Simulation summary

crystal & space group & case & theory & remark & result & experiment \\
\hline
tetragonal ZrAu4 & I4/m & +1% biaxial strain in the (001) plane & DFT-PBEsol & - & atomic volume 17.6 Å^3/atom & - \\
rhombohedral SrZnGe2O6 & R-3 & - & MACE-MPA-0 (machine-learned potential) & - & E_form -2.04 eV/atom & - \\
MnN & I4/mmm & - & DFT-r2SCAN & - & electronic DOS in a window of about ±0.4 eV centered on the Fermi energy 0.301 states/eV per atom; maximum atom-resolved spin moment 3.447 μB; μ_orb of the most magnetic element -0.005 μB & MnN (θ, tetragonally distorted rocksalt, I4/mmm): ordered moment = 3.3 μB (for Mn, 298 K, neutron powder diffraction) \\
Sr4Ga6O12S & I-43m & - & DFT (LDA) & - & calculated lowest direct band-gap energy E_dir 2.385 eV & - \\
orthorhombic CuAlS2 & Pmn21 & - & DFT-r2SCAN & - & atomic volume 18.6 Å^3/atom & CuAlS2 (I-42d): volume = 18.38 Å³/atom (diffraction) \\
monoclinic Cu2HfTe3 & C2/m & -3.6% uniaxial strain along [100] & DFT-PBEsol & - & calculated lowest direct band-gap energy E_dir 0.297 eV & - \\
tetragonal Zr5Te4 & I4/m & -3% biaxial strain in the (001) plane & DFT-r2SCAN & - & atomic volume 24.5 Å^3/atom & unstrained Zr5Te4 (I4/m): volume = 24.74 Å³/atom (293 K, diffraction) \\
rhombohedral NaAl2TaO6 & R-3 & - & MACE-MPA-0 (machine-learned potential) & without LO-TO splitting & highest Γ-point phonon frequency 845 1/cm & - \\
monoclinic In2AlP3 & C2/m & - & DFT-r2SCAN & - & shortest center-to-vertex distance in the P coordination polyhedron 2.299 Å; longest P–X distance (X = first-shell neighbor) 2.786 Å & - \\
orthorhombic ZrTiIr & Imma & +0.5% biaxial strain in the (001) plane & DFT-r2SCAN & - & electronic DOS in a window of about ±0.2 eV centered on the Fermi energy 0.707 states/eV per atom; strain energy 0.576 meV/atom; mean in-plane stress σ_∥ (positive = tensile) 1.268 GPa & - \\
cubic BaLaPt4 & F-43m & - & DFT-HSE06 & - & calculated bandgap energy 0.00 eV & - \\
trigonal Ga3As2Sb & P-3m1 & - & DFT-PBEsol & - & atomic volume 20.2 Å^3/atom & - \\
trigonal Cd5ZnSSe5 & P3m1 & - & DFT-PBEsol & - & threshold energy for strong absorption (10 per micrometer) 2.488 eV; optical reflectance for 589 nm light 24.31 %; refractive index n (λ = 589 nm) 2.896; optical extinction coefficient at a wavelength of 589 nm 0.354; refractive index n (λ = 193 nm) 1.958; optical extinction coefficient at a wavelength of 193 nm 2.024 & - \\
cinnabar (HgS) & - & - & optPBE-vdW & - & calculated bandgap energy 1.42 eV & band gap = 2.1 eV (red form) \\
orthorhombic NbPdSi & Pnma & - & DFT-PBEsol & - & electronic DOS in a window of about ±0.4 eV centered on the Fermi energy 0.569 states/eV per atom & - \\
TaNb2Si2 & P4/mbm & - & DFT-r2SCAN & - & atomic volume 15.8 Å^3/atom & - \\